First-principles data

| Compound | Symmetry | System | experiment | Theory | Result |
|---|---|---|---|---|---|
| Br3Te | Cm | at 0.5 gigapascals | - | HSE06+D3 | computed minimum vertical band gap 2.932 eV |
| Ga2Ru | Fddd | at 1.5 gigapascals | - | revPBE0 | computed minimum vertical band gap 2.149 eV |
| orthorhombic stannous sulfide | Pnma | biaxially strained by -3.6% in the (010) plane | unstrained SnS (orthorhombic, Pnma): smallest direct gap = 1.3 eV (approximate) | B1WC | computed minimum vertical band gap 1.590 eV |
| LiTlCl2 | Cmcm | +3% biaxial strain in the (010) plane, other dimensions held | - | DFT-HSE06 | computed minimum vertical band gap 4.791 eV |
| AcRbS2 | P63/mmc | - | - | DD-r2SCANH | computed minimum vertical band gap 4.859 eV |
| B-divanadium pentoxide | - | biaxially strained by +1.5% in the (010) plane | unstrained V2O5 (Pmmn): smallest direct gap = 2.3 eV (powder, diffuse reflectance) | DFT-HSE06 | computed minimum vertical band gap 2.807 eV |
| Ba2Bi2CuLi | P-6m2 | - | - | DFT-HSE06 | computed minimum vertical band gap 0.457 eV; hole eff. mass (directional harmonic avg.) 0.080 m₀ |
| GaSb (gallium(III) antimonide) | - | biaxially strained by +0.8% in the (111) plane | unstrained GaSb (sphalerite, F-43m): band gap = 0.68 eV (298 K) | SCAN0 | computed minimum vertical band gap 1.249 eV |